Calculated properties

Q: What does DFT-PBEsol give for a neutral tellurium vacancy defect in wurtzite MgTe (36-atom cell)?
A: The computed widest DOS gap near the Fermi level EF is 1.558 eV and the computed electronic gap between occupied and empty levels is 1.558 eV.
As measured, undoped MgTe (β, wurtzite, P63mc) has a band gap of 3.49 eV (direct).

Q: What does rigid-ion Morse (force field) give for ZrGeO4 (space group Cmmm)?
A: The volume per atom is 11.1 Å³/atom.
Experiment gives ZrGeO4 (I41/a) a volume of 10.41 Å³/atom (diffraction).

Q: What does DFT-PBEsol give for a neutral Sb-on-Ga antisite in GaAlSb2 (space group P3m1) (36-atom cell)?
A: The mean radial shift ⟨Δr⟩ of the defect's first neighbours (negative if inward) is 0.252 Å and the largest displacement of a host atom is 0.265 Å.

Task: estimate the DFT-PBEsol result for orthorhombic SnCdAsP (space group No. 24).
Answer: mixing energy relative to CdSnP2 and CdSnAs2 in the I-42d structure 4.482 meV atom⁻¹

Q: What does PBE+D3(BJ) give for a neutral monovacancy in hexagonal close-packed Al (36-atom cell, from the pure elements) (remark: doubtful: it includes the strain energy of another functional's geometry)?
A: The ΔEf is 0.81 eV.
Measurements on Al (Fm-3m) find a vacancy formation energy of 0.7 eV (approximate value).

Task: estimate the PET-OMAD-S (machine-learned potential) result for rhombohedral V2CSi (space group No. 166).
Answer: volume per atom 11.2 Å³/atom

Task: estimate the r2SCAN+D3(BJ) result for Cd substituting for Al in GaAlP2 (space group P-4m2) (1 in 8) (remark: doubtful).
Answer: energy of substitution 2.19 eV

Task: estimate the DFT-PBEsol result for Zn4Te3Se (space group Amm2).
Answer: crystal density 5.659 g/cm³, avg. NN distance rNN 2.539 Å, a-axis lattice constant 4.221 Å, b 8.438 Å, lattice constant c 11.92 Å and mean separation ⟨d⟩ between tellurium and its 4 closest neighbors 2.613 Å